K2TcF6 (P-3m1): calculated and measured properties

### Volume
| source | value | notes |
|---|---|---|
| r²SCAN | 14.79 Å³/atom | calculated |
| GGA-PBEsol | 14.65 Å³/atom | calculated |
| PET-MAD-S 1.6 (machine-learned potential) | 14.5 Å³/atom | calculated |
| r2SCAN+rVV10 | 14.32 Å³/atom | calculated |
| expt. | 14.91 Å³/atom | 213 K, diffraction |

### Lattice constant c
| source | value | notes |
|---|---|---|
| r²SCAN | 4.555 Å | calculated |
| expt. | 4.645 Å | K2GeF6 type |
| expt. | 4.614 Å | 213 K, diffraction |

### Lattice constant a
| source | value | notes |
|---|---|---|
| r²SCAN | 5.755 Å | calculated |
| expt. | 5.796 Å | single crystal, 213 K, single-crystal X-ray diffraction |
| expt. | 5.807 Å | K2GeF6 type |